Calculated properties

the Ti-Ir-Co-Al compound TiIrCoAl (F-43m) was studied in PBEsol+SOC, where its density of states within about 0.2 eV of the Fermi energy equals 0.389 states/eV per atom, its maximum local spin moment equals 0.936 μB and its maximum absolute m_orb over all atomic sites equals 0.013 μB.
the ruthenium silver phosphide RuAgP (F-43m) was studied in r2SCAN meta-GGA, where its density of states within about 0.2 eV of the Fermi energy equals 0.524 states/eV per atom, its avg. Fermi velocity vF equals 5.952 10⁵ m/s, its Voigt–Reuss–Hill shear modulus equals 41.26 GPa, its polycrystalline Young's modulus (Hill) equals 114.6 GPa, its elastic stiffness coefficient c11 equals 254.9 GPa and its elastic stiffness coefficient c12 equals 131.6 GPa.
L12 TiPt3 (Pm-3m) (+0.5% uniaxial strain along [001]) was studied in TPSS (remark: doubtful), where its density of states within about 0.2 eV of the Fermi energy equals 0.475 states/eV per atom.
Cu2In2NiPdZr2 (P-4m2) was studied in WC, where its density of states within about 0.2 eV of the Fermi energy equals 0.429 states/eV per atom.
Within r2SCAN meta-GGA, NiAs-type IrSb is found to have a density of states within about 0.2 eV of the Fermi energy of 0.440 states/eV per atom and an avg. Fermi velocity vF of 8.046 10⁵ m/s.
the titanium iridium boride TiIr2B4 (Immm) was studied in r2SCAN meta-GGA, where its density of states within about 0.2 eV of the Fermi energy equals 0.264 states/eV per atom.
Within HSE06 hybrid DFT, the magnesium cadmium tin selenide Mg2CdSnSe4 (Pmm2) is found to have a density of states within about 0.2 eV of the Fermi energy of 0.049 states/eV per atom.
Within DFT (PBEsol), ordered WGe0.5Sn1.5 (Cm) (under +4.5% shear between [010] and [001]) is found to have a density of states within about 0.2 eV of the Fermi energy of 0.308 states/eV per atom, a strain energy of 15.89 meV per atom and a shear component of the stress tensor of 6.257 GPa.
Within WC, the calcium scandium iron oxide CaSc2FeO6 (R-3) is found to have a density of states within about 0.2 eV of the Fermi energy of 0.575 states/eV per atom, a spin polarisation in the vicinity of the Fermi level of -100 % and a maximum local spin moment of 1.706 μB.
the Mn-Co compound MnCo3 (P4/mmm) was studied in DFT-LDA, where its density of states within about 0.2 eV of the Fermi energy equals 1.600 states/eV per atom, its spin polarisation in the vicinity of the Fermi level equals -24.79 % and its maximum local spin moment equals 2.579 μB. In experiments on Co0.75Mn0.25 (alloy, Fm-3m), the ordered moment is 0.6 μB (for Co, average moment).
the hafnium zirconium titanium telluride HfZrTiTe6 (Cm) (uniaxial strain ∥ [010]: +2%, transverse dimensions constant) was studied in HSE06+D3(BJ), where its density of states within about 0.2 eV of the Fermi energy equals 0.150 states/eV per atom.
Within DFT-LDA, L10 AuCu (P4/mmm) (ε_biax = -4.5% in the (100) plane, all other strains zero) is found to have a density of states within about 0.2 eV of the Fermi energy of 0.277 states/eV per atom and an avg. Fermi velocity vF of 11.29 10⁵ m/s.